MACE-MPA-0+D3(BJ) (machine-learned potential) run on Zn2In4Se5S3 (Pm) finished: atomic volume = 25.1 Å^3/atom
rev-vdW-DF2 run on Ta2Nb2SeS11 (Pm) finished: atomic volume = 18.8 Å^3/atom
PET-OMat-S (machine-learned potential) run on Nb8Co (I4/mmm) finished: atomic volume = 17.5 Å^3/atom
HSE06 hybrid DFT run on Cs4AgBr3 (Cmmm) finished: atomic volume = 51.8 Å^3/atom
r2SCAN meta-GGA run on CuAl2-type CuIn2 finished: atomic volume = 19.5 Å^3/atom
MACE-MPA-0 (machine-learned potential) run on KNaO (Cmmm) finished: atomic volume = 21.5 Å^3/atom
DFT (PBEsol) run on KCdSbCl6 (P312) finished: atomic volume = 30.5 Å^3/atom
MACE-MPA-0 (machine-learned potential) run on MgCuSiO4 (Imma) finished: atomic volume = 9.9 Å^3/atom
DFT-LDA run on MnFeNiGa (F-43m) finished: atomic volume = 11.0 Å^3/atom
rev-vdW-DF2 run on HgSe (C2) finished: atomic volume = 26.5 Å^3/atom [experimental value: HgSe (F-43m): volume 27.98 Å³/atom (diffraction)]
SevenNet-l3i5 (machine-learned potential) run on InAlO3 (R3c) finished: atomic volume = 10.6 Å^3/atom
EAM (force field) run on Ag4CuAl3 (P2/m) finished: atomic volume = 16.3 Å^3/atom
r2SCAN meta-GGA run on Ag2HgSiS4 (Pmn21) finished: atomic volume = 22.4 Å^3/atom
DFT (PBEsol) run on TlHF2 (C2/m) finished: atomic volume = 19.1 Å^3/atom
r2SCAN meta-GGA run on UBN (Cmcm) finished: atomic volume = 11.4 Å^3/atom [experimental value: volume 11.75 Å³/atom (diffraction)]
DFT (PBEsol) run on Sc2Rh3Sn2 (Cm) finished: atomic volume = 17.9 Å^3/atom